{"compound": "Al4Mn2Si5O18", "space_group": "Cccm", "method": "r²SCAN+U", "highest phonon frequency [cm-1]": 1225, "highest longitudinal phonon frequency at gamma [cm-1]": 1225, "mean phonon frequency [cm-1]": 503, "Debye temperature of the mean phonon frequency [K]": 966, "widest phonon gap [cm-1]": 86, "zero point energy [meV/atom]": 93.6}
{"compound": "In3P2O8", "space_group": "I-43d", "method": "DFT (r2SCAN)", "highest phonon frequency [cm-1]": 1113, "highest longitudinal phonon frequency at gamma [cm-1]": 1113, "mean phonon frequency [cm-1]": 430, "Debye temperature of the mean phonon frequency [K]": 825, "widest phonon gap [cm-1]": 295, "zero point energy [meV/atom]": 80.0}
{"compound": "Al3AsTe3", "space_group": "Cm", "method": "r²SCAN+rVV10", "highest phonon frequency [cm-1]": 397, "highest longitudinal phonon frequency at gamma [cm-1]": 392, "mean phonon frequency [cm-1]": 189, "Debye temperature of the mean phonon frequency [K]": 363, "widest phonon gap [cm-1]": 76, "zero point energy [meV/atom]": 35.2}
{"compound": "LiNbO3-type TiMgO3", "space_group": "R3c", "method": "DFT (r2SCAN)", "highest phonon frequency [cm-1]": 834, "highest longitudinal phonon frequency at gamma [cm-1]": 834, "mean phonon frequency [cm-1]": 402, "Debye temperature of the mean phonon frequency [K]": 770, "widest phonon gap [cm-1]": 103, "zero point energy [meV/atom]": 74.7, "expt.": "TiMgO3 (R-3): Debye temperature = 687 K (from elastic constants, from the density and sound velocities measured by Liebermann)"}
{"compound": "Sn2Bi2Se5", "space_group": "P-3m1", "method": "r²SCAN+rVV10", "highest phonon frequency [cm-1]": 176, "mean phonon frequency [cm-1]": 97, "Debye temperature of the mean phonon frequency [K]": 185, "widest phonon gap [cm-1]": 0, "zero point energy [meV/atom]": 18.0, "isochoric specific heat at 298 K [J/(g K)]": 0.209}
{"compound": "Ga2GeO5", "space_group": "Cmcm", "method": "DFT (r2SCAN)", "highest phonon frequency [cm-1]": 881, "mean phonon frequency [cm-1]": 399, "Debye temperature of the mean phonon frequency [K]": 766, "widest phonon gap [cm-1]": 0, "zero point energy [meV/atom]": 74.3, "isochoric specific heat at 298 K [J/(g K)]": 0.495}
{"compound": "PtMnNi2O8", "space_group": "P2/m", "method": "r²SCAN+U", "remark": "may be too low, without LO-TO splitting", "highest phonon frequency [cm-1]": 707}
{"compound": "ZnLiNa3TeO6", "space_group": "C2", "method": "DFT (r2SCAN)", "highest phonon frequency [cm-1]": 692, "highest longitudinal phonon frequency at gamma [cm-1]": 692, "mean phonon frequency [cm-1]": 336, "Debye temperature of the mean phonon frequency [K]": 645, "widest phonon gap [cm-1]": 21, "zero point energy [meV/atom]": 62.5}
{"compound": "half-Heusler BiNiZr", "method": "DFT (r2SCAN)", "highest phonon frequency [cm-1]": 194, "mean phonon frequency [cm-1]": 129, "Debye temperature of the mean phonon frequency [K]": 247, "widest phonon gap [cm-1]": 6, "zero point energy [meV/atom]": 23.9, "isochoric specific heat at 298 K [J/(g K)]": 0.201}
{"compound": "ReNaCl6", "space_group": "C2/m", "method": "r²SCAN+rVV10", "remark": "has imaginary modes; may be too low, without LO-TO splitting", "highest phonon frequency [cm-1]": 380}
{"compound": "TlVO2(SO4)·3H2O", "space_group": "P21", "method": "DFT (r2SCAN)", "highest phonon frequency [cm-1]": 3682, "highest longitudinal phonon frequency at gamma [cm-1]": 3682, "mean phonon frequency [cm-1]": 846, "Debye temperature of the mean phonon frequency [K]": 1623, "widest phonon gap [cm-1]": 1364, "zero point energy [meV/atom]": 157.3}
{"compound": "Rh3YO6", "space_group": "Cmmm", "method": "DFT (r2SCAN)", "remark": "has imaginary modes; may be too low, without LO-TO splitting", "highest phonon frequency [cm-1]": 721}